Simulation summary

| formula | space group | system | expt. | theory | remark | volume [A^3/atom] |
|---|---|---|---|---|---|---|
| Ti$_3$Ga$_5$ | Pmmm | - | - | r2SCAN | - | 15.5 |
| V$_4$TiC$_5$ | R$\bar{3}$m | +1% (0001) biaxial strain | - | HSE06 | - | 9.0 |
| cubic LaAlO$_3$ | - | - | volume = 11.08 Å³/atom (diffraction) | r²SCAN+D3(BJ) | - | 10.7 |
| Ba6SnO8 | Fm-3m | - | - | HSE06 | - | 20.7 |
| Cu$_3$PS$_4$ | P$\bar{4}$3m | - | Cu3PS4 (Pmn21): volume = 17.52 Å³/atom (diffraction) | PBEsol | - | 16.7 |
| Pd2Au3AgIn3 | P-62m | at 5 GPa | - | PET-OMat-S (machine-learned potential) | - | 17.9 |
| MgLa$_2$TaO$_6$ | R$\bar{3}$ | -3% (11$\bar{2}$0) biaxial strain | - | r2SCAN | - | 12.2 |
| CdAuF$_5$ | P$\bar{1}$ | -2.25% (001) biaxial strain | - | PET-OMat-S+D3(BJ) (machine-learned potential) | - | 16.2 |
| Co$_4$PtMn$_3$ | R3m | - | - | r2SCAN | doubtful | 13.1 |
| CaLaAuSSe$_2$ | Cmcm | at 4 GPa | - | PBEsol | - | 22.4 |
| In$_3$Ga$_4$Sb$_3$As$_4$ | R3m | -3% (10$\bar{1}$0) biaxial strain | - | PBEsol | - | 26.6 |
| MnPd3Ni4 | Immm | - | - | PBEsol | - | 12.4 |
| C23H25NO4 | P-1 | at 1 GPa | C23H25NO4 (P-1) at ambient pressure: volume = 9.66 Å³/atom (173 K, diffraction) | HSE06+D3 | - | 8.7 |
| Ta8Co | I4/mmm | -1% biaxial strain in the (001) plane | - | EAM (force field) | - | 17.2 |
| fluorite-type PtSn$_2$ | Fm$\bar{3}$m | -1.5% (111) biaxial strain | unstrained PtSn2 (Fm-3m): volume = 22.25 Å³/atom (diffraction) | PET-OMat-S (machine-learned potential) | - | 23.3 |
| GaNCl | C2/m | - | - | LDA | - | 21.5 |